Computed values

Task: estimate the r2SCAN+rVV10 result for C19H24N4O2 in P1.
Answer: volume 8.6 Å³ per atom

Q: What does DFT-r2SCAN give for orthorhombic intermetallic VPd5Cu2 in Pbam?
A: The volume is 14.0 Å³ per atom.

Task: estimate the DFT-r2SCAN result for monoclinic intermetallic Cs4Pb9 in P21/c.
Answer: volume 47.4 Å³ per atom

Q: What does DFT-r2SCAN give for trigonal intermetallic Li3NdBi2 in P-3m1?
A: The volume is 23.7 Å³ per atom.
Experiment gives it a volume of 23.26 Å³/atom (200 K, diffraction).